orthorhombic CuWO<sub>6</sub>As (space group Pnma); r2SCAN with independent particles and HSE06's gap; electronic permittivity by independent particles: 4.40; spread of the onset of absorption between polarisations: 0.02 eV; limiting solar efficiency of a film 500 nm thick: 7.1 %; absorption coefficient at 589 nm: 0.00 per μm
spinel Cr<sub>2</sub>ZnSe<sub>4</sub>; r2SCAN+rVV10; net magnetic moment: 0.86 μB/atom; vs experiment: saturation moment per atom 0.8571 μB (spinel, 2 K, magnetisation)
cubic TlF (space group Pm-3m); DFT (r2SCAN); volume: 18.9 Å³/atom; vs experiment: TlF (Pma2): volume 20.52 Å³/atom (diffraction)
tetragonal AlBe<sub>2</sub>LiTe<sub>4</sub> (space group I-4), carriers: holes; full matrix elements in PBEsol, on HSE06's bands; hole mobility from full matrix elements: 180 cm²/(V s)
tetragonal CdPd<sub>5</sub>P (space group P4/mmm); DFT (PBEsol); ratio of the highest to the lowest resistivity by direction: 1.19; phonon-limited resistivity at 300 K along the best direction: 9.59 μΩ cm; resistivity at 300 K of a square wire 8 nm wide: 21.2 μΩ cm
Ta3W2Ir (space group P-3m1); DFT (PBEsol); phonon-limited resistivity at 300 K along the best direction: 11.39 μΩ cm; ratio of the highest to the lowest resistivity by direction: 1.17; phonon-limited resistivity at 77 K by Ziman's formula: 1.88 μΩ cm; rise of the phonon-limited resistivity with temperature at 300 K: 0.36 % per K; Drude lifetime of the electrons at 300 K: 17.9 fs; plasma energy in PBEsol: 4.66 eV
tetragonal Rh<sub>2</sub>LiP<sub>2</sub> (space group P-4m2); DFT (r2SCAN); density: 5.11 g/cm³; energy above competing phases: 110 meV/atom; cohesive energy: 4.58 eV/atom; states at Fermi level: 0.28 per eV per atom
tetragonal Mg<sub>2</sub>Y (space group I4/mmm); DFT (PBEsol); volume: 25.3 Å³/atom; vs experiment: Mg2Y (P63/mmc): volume 25.47 Å³/atom (diffraction)
orthorhombic InCsSiO<sub>4</sub> (space group Pna2<sub>1</sub>); r2SCAN+rVV10; density: 4.45 g/cm³; cohesive energy: 5.22 eV/atom
monoclinic VYSr<sub>2</sub>O<sub>6</sub> (space group P2<sub>1</sub>/c); DFT (r2SCAN); density: 5.18 g/cm³; energy above competing phases: 115 meV/atom; cohesive energy: 6.13 eV/atom
monoclinic TiNaSbO<sub>5</sub> (space group Cc); hybrid DFT (HSE06); computed band gap: 4.05 eV
hexagonal Mo<sub>2</sub>WTe<sub>6</sub> (space group P-6m2); r2SCAN+D4; net magnetic moment: 0.00 μB/atom
Ti2AuIn (space group I4/mmm); DFT (r2SCAN); largest atomic moment: 0.93 μB; magnetisation: 0.37 T; size of the spin polarisation at Fermi level: 44 %; lead of parallel spins over the best other order: 10.1 meV per magnetic atom
Tl4NbMoS4 (space group Pm); rev-vdW-DF2; net magnetic moment: 0.00 μB/atom
tetragonal ordered TlI<sub>1.5</sub>Br<sub>0.5</sub> (space group P4/mmm); G0W0 from r2SCAN (with r2SCAN's spin-orbit coupling added); computed least direct gap by G0W0 with spin-orbit coupling: 2.39 eV; computed excess of the least direct gap over the band gap by G0W0 with spin-orbit coupling: 0.00 eV
monoclinic ScLa<sub>3</sub>O<sub>6</sub> (space group P2<sub>1</sub>/c); hybrid DFT (HSE06); formation energy: -3.51 eV/atom